First-principles data

Within HSE06+D3, ZrCl2Br2 (P2/c, monoclinic) is found to have a calculated band gap of 4.20 eV.
scandium gallium sulfide (Sc2GaS) (P63/mmc, hexagonal) was studied in DFT (PBEsol), where its calculated band gap equals 0.00 eV.
Within DFT (PBEsol), ordered TaPtSi0.25Ge0.75 (Pm, monoclinic) is found to have a calculated band gap of 0.00 eV.
the Ni-Pt-Au-Zn compound NiPtAuZn (P4/mmm, tetragonal) (1/1 SL) was studied in r2SCAN+SOC, where its calculated band gap equals 0.00 eV.
A two-dimensional crystal of Ni2AsSe2 (180°-twisted bilayer, Se-on-Se stacking) was studied in MVS, where its calculated band gap equals 0.00 eV.
iron ruthenium aluminum phosphide (FeRuAlP) (Pmm2, orthorhombic) (1/1 SL) was studied in PBEsol+DMFT, where its calculated band gap equals 0.00 eV.
Within hybrid DFT (HSE06), CoInSn (P4/mbm) (1 + 1 superlattice) is found to have a calculated band gap of 0.00 eV.
Within vdW-DF3-opt1, the Pt-Ag compound PtAg5 (P4/mmm, tetragonal) is found to have a calculated band gap of 0.00 eV.
Within WC, the Zr-V-Pt-Ga compound ZrVPt4Ga2 (P-3m1, trigonal) (2/2 SL) is found to have a calculated band gap of 0.00 eV.
Within hybrid DFT (HSE06), Hf2Zr2FeCoNi2 (Amm2, orthorhombic) (2/2 SL) is found to have a calculated band gap of 0.00 eV.
Within GW (G₀W₀@HSE06), 3C-SiC (F-43m) is found to have a calculated band gap of 2.51 eV. Measurements on SiC (F-43m) find a band gap of 2.3 eV (3C, indirect).
Within r2SCAN50, GeIBr (P-3m1) (4 + 4 superlattice) is found to have a calculated band gap of 4.35 eV.
Within TPSSh, CaWO4 (I41/a) is found to have a calculated band gap of 5.08 eV.
Within hybrid DFT (HSE06), wurtzite MgO (P63mc) is found to have a calculated band gap of 5.17 eV. In experiments on MgO (Fm-3m), the band gap is 7.8 eV.
ordered TiZn0.5Cd0.5Mg2 (P4/mmm, tetragonal) (2/2 SL) was studied in TASK, where its calculated band gap equals 0.00 eV.
manganese iron boride (MnFeB) (P4/nbm, tetragonal) (2/2 SL) was studied in DFT (r2SCAN), where its calculated band gap equals 0.00 eV.
ordered Mg0.5Zn0.5SnSb2 (I-4, tetragonal) (3/3 SL) was studied in GW (G₀W₀@r2SCAN), where its calculated band gap equals 0.72 eV.
BaSrGaNbO6 (F-43m, cubic) (1/1 SL) was studied in DD-RSH-CAM, where its calculated band gap equals 5.99 eV.
Within hybrid DFT (HSE06), Li2Nb2FeRuPb2 (P-4m2, tetragonal) (2/2 SL) is found to have a calculated band gap of 1.23 eV.
Within M06-SX, cadmium lead phosphide (CdPbP2) (I-42d, tetragonal) is found to have a calculated band gap of 0.21 eV.
Within DFT (r2SCAN), 4H-ZnS is found to have a calculated band gap of 2.76 eV. In the lab, ZnS (P63mc) shows a band gap of 3.85 eV (4H).
Within hybrid DFT (HSE06), calcium scandium copper selenide (CaScCuSe3) (P21/m, monoclinic) is found to have a calculated band gap of 1.32 eV.
Within DFT (r2SCAN), A15 Nb3Al (Pm-3n, cubic) is found to have a calculated band gap of 0.00 eV. Experimentally, Nb3Al (Pm-3n) has a band gap of 0 eV (a metal, no gap).
strontium lead tin oxide (Sr3Pb3Sn2O2) (R-3m, rhombohedral) (2/2 SL) was studied in DFT (r2SCAN), where its calculated band gap equals 0.00 eV.
magnesium gallium selenide (MgGa2Se4) (P-42m, tetragonal) was studied in HSEsol, where its calculated band gap equals 2.12 eV. In experiments on MgGa2Se4 (defect chalcopyrite-like, tetragonal, I-4), the band gap is 2.96 eV (powder, 300 K, UV-Vis-NIR diffuse reflectance).
PtGe2 (Pnnm) was studied in DFT (LDA), where its calculated band gap equals 0.00 eV. When it is measured, the band gap is 0 eV (metallic, no gap).
copper silver aluminum oxide (CuAgAl2O4) (R-3m, rhombohedral) (1/1 SL) was studied in mBJ, where its calculated band gap equals 1.02 eV.
Within r2SCAN-L, copper aluminum boride (Cu2AlB2) (Cmmm, orthorhombic) is found to have a calculated band gap of 0.00 eV.
Within MS-B86bl, Ni2BC (Amm2, orthorhombic) (3/3 SL) is found to have a calculated band gap of 0.00 eV.
cubic SrTiO3 (Pm-3m, cubic) was studied in hybrid DFT (HSE06), where its calculated band gap equals 3.33 eV. In the lab, it shows a band gap of 3.25 eV (cubic perovskite).
Within DFT (PBEsol), titanium vanadium boride (TiVB2) (Amm2, orthorhombic) (1/1 SL) is found to have a calculated band gap of 0.00 eV.
Within DFT (PBEsol), vanadium molybdenum boride (VMoB3) (Amm2, orthorhombic) (1/1 SL) is found to have a calculated band gap of 0.00 eV.